Simulation summary

Formula, Space group, Case, Functional, Remark, Result, experiment
Sm3TiSb5, P63/mcm, (11-20) surface, r2SCAN, -, surface energy 0.66 J/m2, -
α-lanthanum sulfide, -, -, r2SCAN+rVV10, -, formation energy -2.54 eV/atom, formation enthalpy = -1184 kJ/mol
NaNi2Ge, P63/mmc, -, r2SCAN, -, magnetic moment 0.00 μB/atom, -
Ba4ZrO6, R-3c, -, r2SCAN0, without LO-TO splitting, highest zone-center phonon 596 cm-1, -
monoclinic ordered K₁.₅Na₀.₅MoO₄, C2/c, -, r2SCAN+rVV10, -, formation energy -2.29 eV/atom, -
Ca3Al3NbSi2O14, P321, (10-10) surface, r2SCAN, -, surface energy 1.11 J/m2, -
trigonal ZnMg₂O₃, P3̄m1, "temperature: 300, grain: 20, mass of: Zn, mass: 24.3", "Boltzmann equation in r2SCAN, with Zn's mass set to 24.3", -, "share of the lattice thermal conductivity that is tunnelling between modes at 300 K by the Boltzmann equation in r2SCAN, with one element's mass changed 2.88 %; share of the heat-carrying phonons' scattering that is by four-phonon collisions at 300 K by the Boltzmann equation in r2SCAN, with one element's mass changed 11.4 %; free path beyond which half of the heat is carried at 300 K by the Boltzmann equation in r2SCAN, with one element's mass changed 20.0 nm; lattice thermal conductivity along a at 300 K by the Boltzmann equation in r2SCAN, with one element's mass changed 25.45 W/(m K); lattice thermal conductivity along b at 300 K by the Boltzmann equation in r2SCAN, with one element's mass changed 25.45 W/(m K); lattice thermal conductivity along c at 300 K by the Boltzmann equation in r2SCAN, with one element's mass changed 20.66 W/(m K)", -
C14 Zn₂Ti, P6₃/mmc, -, r2SCAN, -, formation energy -0.29 eV/atom, -
Ta2GaC MAX phase, P63/mmc, -, r2SCAN, -, resistivity at 300 K 19.3 μΩ cm, -
stannite GaZn₂CuSe₄, I4̄2m, -, ensemble Monte Carlo (on r2SCAN's valleys corrected by HSE06), -, mean velocity of electrons over their first 50 nm at 100 kV/cm 3.65 10⁷ cm/s; drift velocity of electrons at 100 kV/cm 0.72 10⁷ cm/s, -
monoclinic antimony phosphate (SbPO₄), P2₁/m, -, HSE06, -, theoretical band gap 5.46 eV, -
pyrochlore V₂Lu₂O₇, -, -, r2SCAN, -, largest atomic moment 0.83 μB; magnetisation 0.19 T; lead of parallel spins over the best other order 9 meV per magnetic atom, "ordered moment = 0.97 μB (powder, for V, 5 K, SQUID saturation moment per V), net moment = 0.176 μB/atom (at 5 K, by magnetisation measurements, on a polycrystal)"
tetragonal InSr₃SbO₇, I4mm, -, HSE06, -, theoretical least direct gap 3.46 eV; density 5.81 g/cm³; energy above competing phases 85 meV/atom, -
Ag3TaSe4, P-43m, -, r2SCAN+rVV10, -, bulk modulus 24 GPa, -
CaAl2Ge2O8, P-3, -, "a photodiode's simulation (drift-diffusion, with HSE06's gap and AMSET on r2SCAN's bands)", -, quantum efficiency at 193 nm 97 %, -
orthorhombic Sn₃CuBa₂, Fmmm, -, r2SCAN+rVV10, -, bulk modulus 44 GPa, -
(112̄0)-oriented trigonal ordered Mg₀.₂Cd₀.₈Se surface, P3m1, -, r2SCAN, -, ionization potential 6.06 eV, -
Tl2CdSnTe4, I-42m, "temperature: 900, bands: hse06, carriers: holes, doping: 19", perturbation theory (r2SCAN), -, "electronic permittivity, as AMSET was given it 11.7", -
(211)-oriented tetragonal Ga₄GeSb₂Se surface, I4̄2m, -, r2SCAN, -, surface energy 0.64 J/m2, -
kesterite SnBeCu₂Se₄, -, "temperature: 600, carriers: electrons, doping: 19", r2SCAN, -, mobility of electrons at 600 K by AMSET along the second-best axis 260 cm²/(V s); share of polar phonons in the pure crystal's scattering of electrons at 600 K 91 %; rate at which polar phonons scatter electrons in the pure crystal at 600 K 28.0 per ps; mobility with 10¹⁹ electrons per cm³ at 600 K by AMSET 144 cm²/(V s); conductivity with 10¹⁹ electrons per cm³ at 600 K by AMSET 231 S/cm; peak power factor with electrons at 600 K by AMSET along the best axis 19.3 μW/(cm K²), -
rhombohedral In₂SrN₂, R3̄m, -, phonons at Γ and the response to a field (r2SCAN), -, "static permittivity, as AMSET was given it 17.8; polar phonon's effective energy 60 meV", -
monoclinic barium dititanate (BaTi₂O₅), C2, -, r2SCAN, -, lattice thermal conductivity along a at 300 K by the Boltzmann equation in r2SCAN 2.68 W/(m K); lattice thermal conductivity along b at 300 K by the Boltzmann equation in r2SCAN 2.93 W/(m K); lattice thermal conductivity along c at 300 K by the Boltzmann equation in r2SCAN 2.44 W/(m K); free path beyond which half of the heat is carried at 300 K by the Boltzmann equation in r2SCAN 27.5 nm; mean lattice thermal conductivity with one isotope of each element at 300 K by the Boltzmann equation in r2SCAN 2.66 W/(m K); share of the heat-carrying phonons' scattering that is by four-phonon collisions at 300 K by the Boltzmann equation in r2SCAN 10.5 %, "thermal conductivity = 0.0302 W/(cm K), or 3.02 W/(m K) (328.3 K)"
rhombohedral BaCs₄I₅, R3̄m, -, r2SCAN, -, plasma frequency along a 1.88 eV; plasma frequency along b 1.88 eV; plasma frequency along c 0.13 eV, -
triclinic TiCa₄N₄, P1̄, -, HSE06, -, theoretical least direct gap 2.62 eV, -